{"formula": "BaSrPt2O6", "sg": "P3m1", "xc": "DFT (PBEsol)", "hole mass (harmonic mean over directions) [m_e]": 2.310}
{"formula": "MgHg₃Se₄", "sg": "Fmm2", "xc": "DFT (r2SCAN)", "lattice constant a [Å]": 8.666, "lattice constant b [Å]": 8.668, "lattice constant c [Å]": 12.24, "density [g/cm³]": 6.802, "mean distance to the nearest neighbour [Å]": 2.614}
{"formula": "GePtS₃Se", "sg": "Pm", "xc": "rev-vdW-DF2", "lowest optical phonon at the zone centre (negative if imaginary) [cm⁻¹]": 113.9}
{"formula": "MnFeHfGa2", "sg": "I-4m2", "case": "on the lattice of MnFeHfSi2", "xc": "DFT (LDA)", "calculated band gap [eV]": 0.00}
{"formula": "C₇H₇BrN₂S", "sg": "P-1", "case": "at 2 GPa", "xc": "r²SCAN+D3(BJ)", "volume [Å³/atom]": 10.3, "observed": "C7H7BrN2S (P-1) at ambient pressure: volume 11.90 Å³/atom (100 K, diffraction)"}
{"formula": "Ca₂Ti₂SnO₈", "sg": "C2/m", "case": "+1.5% uniaxial strain along [001]", "xc": "hybrid DFT (HSE06)", "calculated band gap [eV]": 4.72}
{"formula": "TaNbRh₆", "sg": "P4/mmm", "xc": "rSCAN", "calculated band gap [eV]": 0.00}
{"formula": "TiCo₂B₄", "sg": "Immm", "xc": "DFT (LDA)", "calculated band gap [eV]": 0.00}